Computed values

Formula & Space group & System & observed & Functional & Volume [Å^3/atom] \\
\hline
Rb2Li2HfSe4 & C222 & - & - & GGA-PBEsol & 28.9 \\
In2AlBAs4 & Amm2 & under biaxial strain of +1.5% in the (001) plane & - & r2SCAN0 & 22.9 \\
Pb2SeTe & P4/nmm & - & - & DFT-LDA & 30.3 \\
ordered Sc0.5In0.25Al0.25N & Cmmm & - & - & rMS-RPBEl & 11.2 \\
A15 V3Au & Pm-3n & under biaxial strain of -2.4% in the (001) plane & unstrained V3Au (Pm-3m): volume = 15.57 Å³/atom (diffraction) & r²SCAN & 13.7 \\
CaZnAl & F-43m & - & - & PET-MAD-S 1.6 (machine-learned potential) & 24.1 \\
CuAg3Si2Se6 & P1 & pressure: 1 GPa & - & r²SCAN & 23.2 \\
Sn3Te2I2 & C2/m & - & - & DFT-LDA & 34.8 \\
Rh3AuAl4 & P4/mmm & - & - & GGA-PBEsol & 13.8 \\
GeF4 & I-43m & pressure: 6 GPa & - & HSE06+D3 & 12.5 \\
NbMo4Pt2Rh & P-4m2 & - & - & HISS & 15.4 \\
KAgTiF6 & P312 & - & - & r²SCAN & 17.2 \\
YbPdCu4 & F-43m & - & - & MS1 & 13.7 \\
ordered Ta0.5Nb0.5Ru2Ni & I4/mmm & - & - & r²SCAN & 13.7 \\
Cs2NaCdF6 & Fm-3m & under biaxial strain of +3.6% in the (001) plane & - & PET-MAD-S 1.6 (machine-learned potential) & 18.4 \\
YbHgSn & P63mc & under biaxial strain of +2% in the (0001) plane & - & r²SCAN & 26.4 \\
TiTa3Si2 & Fmm2 & - & - & HSE & 15.8 \\
CaZrO3 & R-3 & - & CaZrO3 (Pm-3m): volume = 12.99 Å³/atom (diffraction) & r2SCAN+rVV10 & 13.5 \\
Hg3SSe2 & Cc & - & - & Stillinger-Weber (force field) & 27.1 \\
3R-MoS2 & - & - & volume = 17.61 Å³/atom (diffraction) & rev-vdW-DF2 & 17.8 \\
Sc3O & P6322 & - & - & SevenNet-0 (machine-learned potential) & 17.5 \\
GeSiO4 & Cmmm & -2% biaxial strain in the (001) plane & - & MACE-MPA-0+D3(BJ) (machine-learned potential) & 8.5 \\
AlB2N3 & P3m1 & at 1.5 GPa & - & GGA-PBEsol & 7.3 \\
Ga5AlP2As4 & R3 & uniaxial [1-100] strain of +3.6% & - & HSE & 22.5 \\
Co3NiSi4 & R3 & - & - & PET-OMat-S (machine-learned potential) & 11.0 \\
AgNiSb2 & P-3m1 & - & - & vdW-DF-C09 & 20.5 \\
Cd4Se3S & Amm2 & - & - & r²SCAN & 29.4 \\
Zr2InS4 & P2/m & - & - & MACE-MPA-0 (machine-learned potential) & 26.2 \\
ordered Ba0.5Sr0.5AgP & P-3m1 & under biaxial strain of -3.6% in the (0001) plane & - & N12 & 22.6 \\
CS14 & R-3m & pressure: 4.5 GPa & CS14 (R-3m) at ambient pressure: volume = 25.30 Å³/atom (diffraction) & SevenNet-0+D3(BJ) (machine-learned potential) & 20.7 \\
AgAl7 & P4/mmm & - & - & HSE & 16.5 \\
RbIF6 & R-3 & - & - & r²SCAN & 16.9 \\